First-principles data

crystal  space group  measured  method  shear modulus [GPa]  Young's modulus [GPa]  Poisson ratio  density [g/cm³]  hydrostatic bulk modulus [GPa]  universal anisotropy index
AlPt6Ba2As  R-3m  -  DFT (r2SCAN)  29.7  81.8  0.38  11.8  113  1.2
Ag5IrSc6  Immm  -  DFT (r2SCAN)  33.2  89.5  0.35  7.18  98.0  0.58
Ti4C2SbP  P-6m2  -  DFT (r2SCAN)  94.1  238  0.26  5.57  166  0.34
BiIn2La8  C2/m  -  DFT (r2SCAN)  18.9  48.4  0.28  7.00  36.4  0.41
SbTe3  P4/mmm  -  r2SCAN+rVV10  10.7  30.2  0.41  6.69  57.8  20
MgPdPtCu  F-43m  -  DFT (r2SCAN)  53.9  145  0.34  11.3  153  2.8
Au5Cu  Cmmm  -  DFT (r2SCAN)  20.2  58.0  0.44  17.5  153  2.4
HfCa2Se4  Pbam  -  r2SCAN+rVV10  28.2  72.4  0.28  5.35  55.2  0.50
Ba3Lu4O9  R32  -  DFT (r2SCAN)  58.3  150  0.29  8.06  118  0.40
C3H9N9O2  P21  -  r2SCAN+rVV10  7.0  18.9  0.35  1.71  17.6  6.5
CuPtY2  Pmc2_1  -  DFT (r2SCAN)  30.2  81.7  0.35  8.29  91.3  0.16
Ga4YLa2  Immm  -  DFT (r2SCAN)  35.9  89.0  0.24  6.11  56.3  0.23
Y3NiIn3Ge2  P-62m  -  DFT (r2SCAN)  46.1  116  0.26  6.96  81.3  0.45
Pt2PdCdO6  Cmmm  -  DFT (r2SCAN)  72.9  196  0.35  10  213  0.97
Sn2In4Ba  P4_2/mnm  -  DFT (r2SCAN)  6.3  18.0  0.42  6.53  36.2  12
ScTaV2O6  R3  -  r2SCAN+U  75.8  199  0.31  6.24  179  0.13
MgSO4  F-43m  MgSO4 (Cmcm): bulk modulus = 64.11 GPa (neutron powder diffraction to 6.4 GPa at room temperature); MgSO4 (orthorhombic): density = 2.93 g/cm³  DFT (r2SCAN)  13.5  38.0  0.41  1.68  67.5  1.6
CuLaAsO  P4/nmm  -  DFT (r2SCAN)  41.8  107  0.29  6.77  79.8  0.68
AlGa2BaGe  Imm2  -  DFT (r2SCAN)  31.3  78.6  0.26  5.50  53.7  1.1
TlCr3Se5  C2/m  -  DFT (r2SCAN)  28.0  69.9  0.25  6.24  44.7  0.47
Ni9VGe2  P4/mmm  -  DFT (r2SCAN)  100  262  0.30  9.14  222  0.36
AgCo6P4  P-6m2  -  DFT (r2SCAN)  103  267  0.30  7.88  219  0.04
TiMgSiO5  P1  -  DFT (r2SCAN)  77.4  188  0.21  3.54  89.9  1.3
skutterudite Co2Ge3S3  -  CoGe1.5S1.5 (alloy, skutterudite-type, ordered anions, R3): density = 5.57 g/cm³ (298 K, X-ray density)  DFT (r2SCAN)  91.7  219  0.19  5.60  119  0.07
VInF3  Pm-3m  -  r2SCAN+U  29.3  78.2  0.34  5.04  79.3  1.6
PdAg2Zn4  P2/m  -  DFT (r2SCAN)  24.1  67.1  0.39  9.03  103  2.2
Sc2Y  C2/m  -  DFT (r2SCAN)  29.8  74.4  0.25  3.57  48.7  0.21
InRh2La2  Immm  -  DFT (r2SCAN)  16.5  46.6  0.41  8.45  89.5  2.0
Ta2La3N5Se2  I4/mmm  -  DFT (r2SCAN)  72.9  183  0.26  8.22  114  0.82
Sn2IrRhSr  P4/nmm  -  DFT (r2SCAN)  30.7  84.3  0.37  9.25  109  0.12
Ba4RhIr2O10  Cmc21  -  DFT (r2SCAN)  47.5  124  0.30  7.85  105  0.11
PtV8  I4/mmm  -  DFT (r2SCAN)  65.2  177  0.36  8.31  212  0.18